Simulation summary

1. YLaIrZn in F-43m: PBEsol (remark: without LO-TO splitting) highest-frequency Γ mode without LO–TO splitting 149 1/cm
2. MgAl2GeN4 in I-42m: r2SCAN (remark: without LO-TO splitting) highest-frequency Γ mode without LO–TO splitting 735 1/cm
3. Be3Hg2ZnS6 in P3m1, -1.2% biaxial strain in the (0001) plane: PET-OMat-S (machine-learned potential) (remark: without LO-TO splitting) highest-frequency Γ mode without LO–TO splitting 621 1/cm
4. cadmium tin arsenide in P-4m2, (001) biaxial strain, ε = +2.4%: r2SCAN (remark: without LO-TO splitting) highest-frequency Γ mode without LO–TO splitting 214 1/cm
5. EuInAlGe2 in P3m1: r2SCAN (remark: without LO-TO splitting) highest-frequency Γ mode without LO–TO splitting 261 1/cm
6. W2TiSi2C5 in R3m, +3% uniaxial strain along [0001]: PBEsol (remark: without LO-TO splitting) highest-frequency Γ mode without LO–TO splitting 774 1/cm
7. CdInAlO4 in Imma: PET-MAD-S 1.6 (machine-learned potential) (remark: without LO-TO splitting) highest-frequency Γ mode without LO–TO splitting 672 1/cm
8. MgScCu2 in P4/mmm: PBEsol (remark: without LO-TO splitting) highest-frequency Γ mode without LO–TO splitting 267 1/cm
9. AlB2-type zirconium diboride, (10-10) biaxial strain, ε = +0.5%: MACE-MPA-0 (machine-learned potential) (remark: without LO-TO splitting) highest-frequency Γ mode without LO–TO splitting 718 1/cm
10. RbAgH2Cl4 in I222: r2SCAN (remark: doubtful: two programs disagree under PBEsol; without LO-TO splitting) highest-frequency Γ mode without LO–TO splitting 838 1/cm
11. CsRbPdCl4 in Pmmm: PBEsol (remark: without LO-TO splitting) highest-frequency Γ mode without LO–TO splitting 331 1/cm
12. RbVI3 in P63/mmc: B3LYP (remark: not the ground state; without LO-TO splitting) highest-frequency Γ mode without LO–TO splitting 210 1/cm
13. barium oxide in F-43m: PBEsol (remark: without LO-TO splitting) highest-frequency Γ mode without LO–TO splitting 270 1/cm; vs experiment: BaO (Fm-3m): highest zone-centre phonon 146 cm⁻¹ (infrared TO mode)
14. Cs2AgRhCl6 in P-3m1: r2SCAN (remark: without LO-TO splitting) highest-frequency Γ mode without LO–TO splitting 298 1/cm
15. LiYCu4 in F-43m: r2SCAN (remark: without LO-TO splitting) highest-frequency Γ mode without LO–TO splitting 323 1/cm
16. In4P3Sb in R3m: PBEsol (remark: without LO-TO splitting) highest-frequency Γ mode without LO–TO splitting 315 1/cm
17. TiSTe in P-3m1: rVV10 (remark: without LO-TO splitting) highest-frequency Γ mode without LO–TO splitting 331 1/cm
18. MgCd3SeTe3 in P3m1, uniaxially strained by +1.5% along [11-20], zero transverse strain: PET-MAD-S 1.6 (machine-learned potential) (remark: without LO-TO splitting) highest-frequency Γ mode without LO–TO splitting 264 1/cm
19. α-PbO2 in Pbcn: PET-MAD-S 1.6 (machine-learned potential) (remark: without LO-TO splitting) highest-frequency Γ mode without LO–TO splitting 621 1/cm; vs experiment: PbO2 (P42/mnm): highest zone-centre phonon 653 cm⁻¹ (Raman)
20. Ga2Se5 in I4/m: PBEsol (remark: without LO-TO splitting) highest-frequency Γ mode without LO–TO splitting 289 1/cm
21. Al3B3As4Sb2 in P3m1, -0.75% biaxial strain in the (0001) plane: SG4 (remark: without LO-TO splitting) highest-frequency Γ mode without LO–TO splitting 619 1/cm
22. Cu2CdGeS4 in I-42m: PET-OMAD-S (machine-learned potential) (remark: without LO-TO splitting) highest-frequency Γ mode without LO–TO splitting 366 1/cm; vs experiment: Cu2CdGeS4 (Pmn21): highest zone-centre phonon 388 cm⁻¹ (powder, 295 K, micro-Raman)
23. half-Heusler MnCoTe, +1.5% [111] uniaxial strain: PBEsol (remark: without LO-TO splitting) highest-frequency Γ mode without LO–TO splitting 253 1/cm
24. CdLa3O in Pm-3m, -1% [110] uniaxial strain: PET-MAD-S 1.6 (machine-learned potential) (remark: without LO-TO splitting) highest-frequency Γ mode without LO–TO splitting 327 1/cm
25. WCoCu in Imm2: r2SCAN (remark: without LO-TO splitting) highest-frequency Γ mode without LO–TO splitting 266 1/cm
26. LaNi2Si in Pmmn: HSE12 (remark: without LO-TO splitting) highest-frequency Γ mode without LO–TO splitting 346 1/cm
27. KLi2As in R-3m: vdW-DF2 (remark: without LO-TO splitting) highest-frequency Γ mode without LO–TO splitting 404 1/cm
28. barium hexafluorosilicate in R-3m, uniaxially strained by +3% along [0001], zero transverse strain: PET-MAD-S 1.6 (machine-learned potential) (remark: without LO-TO splitting) highest-frequency Γ mode without LO–TO splitting 695 1/cm
29. Ti2CN4 in P-3m1, fixed Hf2CN4 cell: PBEsol (remark: without LO-TO splitting) highest-frequency Γ mode without LO–TO splitting 1946 1/cm
30. Bi2Se3 in R-3c, on the lattice of Bi2S3: PBEsol (remark: without LO-TO splitting) highest-frequency Γ mode without LO–TO splitting 205 1/cm; vs experiment: unstrained Bi2Se3 (R-3m): highest zone-centre phonon 177.7 cm⁻¹ (4 K, Raman scattering)
31. ZrAgGe2 in P4/nmm: MACE-MPA-0 (machine-learned potential) (remark: without LO-TO splitting) highest-frequency Γ mode without LO–TO splitting 215 1/cm
32. Bi3AsO4F4 in P1: rVV10 (remark: without LO-TO splitting) highest-frequency Γ mode without LO–TO splitting 685 1/cm